{"formula": "scandium indium aluminum nitride (Sc3InAl2N6)", "sg": "Amm2", "case": "uniaxial strain ∥ [010]: +2.4%", "xc": "PET-OMAD-S (machine-learned potential)", "volume [Å³ per atom]": 10.7}
{"formula": "indium manganese vanadium fluoride (InMnVF6)", "sg": "P312", "xc": "GGA-PBEsol", "volume [Å³ per atom]": 16.5}
{"formula": "rhombohedral barium bismuth oxide", "case": "uniaxial strain ∥ [0001]: -2%", "xc": "CHGNet 0.3.0 (machine-learned potential)", "volume [Å³ per atom]": 17.1, "measured": "unstrained BaBiO3 (R-3): volume = 16.58 Å³/atom (diffraction)"}
{"formula": "tin selenide (Sn5Se6)", "sg": "R-3m", "case": "+2% equibiaxial strain in (0001)", "xc": "r2SCAN+rVV10", "volume [Å³ per atom]": 27.0}
{"formula": "tungsten aluminum oxide (WAlO4)", "sg": "P21/c", "xc": "PET-MAD-S 1.6 (machine-learned potential)", "volume [Å³ per atom]": 10.1, "measured": "WAlO4 (C2/m): volume = 9.78 Å³/atom (diffraction)"}
{"formula": "AuSbO2", "sg": "R-3m", "xc": "HSE", "volume [Å³ per atom]": 17.2}
{"formula": "La2GeI2", "sg": "R-3m", "case": "8 GPa", "xc": "LDA", "volume [Å³ per atom]": 29.8, "measured": "La2GeI2 (R-3m) at ambient pressure: volume = 37.51 Å³/atom (diffraction)"}
{"formula": "AlSc4N5", "sg": "R-3m", "xc": "GGA-PBEsol", "volume [Å³ per atom]": 10.6}
{"formula": "Sr2YBiO2Te3", "sg": "Cm", "case": "-1.2% equibiaxial strain in (001)", "xc": "GGA-PBEsol", "volume [Å³ per atom]": 26.5}
{"formula": "niobium molybdenum titanium oxide (NbMoTi2O8)", "sg": "C222", "xc": "r²SCAN", "volume [Å³ per atom]": 12.3}
{"formula": "rubidium vanadium bromide (RbVBr6)", "sg": "F-43m", "case": "uniaxial strain ∥ [001]: +1.5%", "xc": "r²SCAN", "volume [Å³ per atom]": 35.1}
{"formula": "strontium lead telluride (SrPb5Te6)", "sg": "C2/m", "case": "-3% equibiaxial strain in (001)", "xc": "r²SCAN", "volume [Å³ per atom]": 34.5}
{"formula": "L12 Fe3Al", "sg": "Pm-3m", "xc": "r²SCAN", "volume [Å³ per atom]": 12.1}
{"formula": "Ge2Si11C", "sg": "Imm2", "xc": "PET-OMat-S (machine-learned potential)", "volume [Å³ per atom]": 19.1}
{"formula": "intermetallic WPd3", "sg": "Pm-3n", "xc": "PET-OMat-S (machine-learned potential)", "volume [Å³ per atom]": 15.4}
{"formula": "Ti4HfSiN2", "sg": "P-6m2", "xc": "r²SCAN", "volume [Å³ per atom]": 13.5}